{"compound": "MnZnS2", "space_group": "Cm", "system": "-2% biaxial strain in the (010) plane", "method": "LDA", "computed E_g [eV]": 0.75}
{"compound": "zirconium molybdenum nitride ZrMoN2", "space_group": "P-6m2", "system": "at a pressure of 7.5 GPa", "method": "WC", "density of states N(E) averaged over approximately E_F ± 0.2 eV [states/eV per atom]": 0.522, "Fermi-surface average of v_F [10⁵ m/s]": 2.773}
{"compound": "AlTa3Co8 intermetallic", "space_group": "P3m1", "method": "MACE-MPA-0 (machine-learned potential)", "lowest optical phonon frequency at Γ (imaginary shown as negative) [cm-1]": 46.83}
{"compound": "Li2CdSiSe4", "space_group": "I-4", "method": "PBE", "elastic constant C33 [GPa]": 46.23, "elastic constant C44 [GPa]": 21.09, "hole effective mass (harmonic mean over directions) [mₑ]": 1.055}
{"compound": "InGaAl2N4", "space_group": "P-4m2", "method": "MACE-MPA-0+D3(BJ) (machine-learned potential)", "elastic constant C44 [GPa]": 129.1, "isotropic Poisson ratio (VRH)": 0.283, "calculated Vickers hardness (empirical relation) [GPa]": 13.73, "polycrystalline P-wave velocity [km s⁻¹]": 7.604, "transverse sound velocity v_t of the polycrystalline aggregate [km s⁻¹]": 4.186, "Debye temperature (elastic) [K]": 610.5}
{"compound": "barium indium tin oxide BaIn2SnO6", "space_group": "P4/mmm", "method": "MACE-MPA-0 (machine-learned potential)", "V/N [A^3/atom]": 14.9}
{"compound": "silver copper tin antimonide Ag3Cu3SnSb", "space_group": "Pmm2", "method": "PET-OMAD-S (machine-learned potential)", "V/N [A^3/atom]": 16.4}
{"compound": "magnesium mercury selenide MgHgSe2", "space_group": "R3m", "system": "under biaxial strain of -1.6% in the (0001) plane", "method": "MACE-MPA-0 (machine-learned potential)", "remark": "without LO-TO splitting", "ω_max(Γ) [cm-1]": 267}
{"compound": "WReS3Se", "space_group": "P3m1", "system": "with the lattice vectors of TiReS3Se", "method": "PBE+D3(BJ)", "density of states N(E) averaged over approximately E_F ± 0.2 eV [states/eV per atom]": 0.455}
{"compound": "titanium niobium nitride Ti2Nb3N5", "space_group": "R-3m", "method": "MACE-MPA-0 (machine-learned potential)", "G_VRH [GPa]": 120.7, "VRH Young's modulus [GPa]": 318.4, "elastic constant C11 [GPa]": 471.9, "elastic constant C12 [GPa]": 192.0, "elastic constant C13 [GPa]": 247.4, "elastic constant C33 [GPa]": 338.4}
{"compound": "cesium manganese vanadium fluoride CsMnVF6", "space_group": "Imma", "method": "PBE+U", "heat of formation [eV per atom]": -3.17}
{"compound": "SnGeSi2O8", "space_group": "Pmmm", "method": "PBE", "heat of formation [eV per atom]": -1.95}
{"compound": "RbNaH2O2", "space_group": "Pm", "system": "under biaxial strain of +3% in the (001) plane", "method": "SevenNet-0 (machine-learned potential)", "V/N [A^3/atom]": 17.9}
{"compound": "β-silicon nitride", "method": "non-SCC DFTB (tight binding)", "V/N [A^3/atom]": 10.5, "expt.": "volume 10.40 Å³/atom (295 K, diffraction)"}
{"compound": "PbS (lead sulfide)", "space_group": "P6_3/mmc", "method": "PBE0", "remark": "doubtful: the run may have ended in a false, metastable or unconverged electronic or spin state", "computed E_g [eV]": 0.19, "expt.": "PbS (Fm-3m): band gap 0.4 eV (298 K)"}
{"compound": "Sn3Ge2Si9", "space_group": "R3m", "method": "PET-OMat-S (machine-learned potential)", "remark": "without LO-TO splitting", "ω_max(Γ) [cm-1]": 485}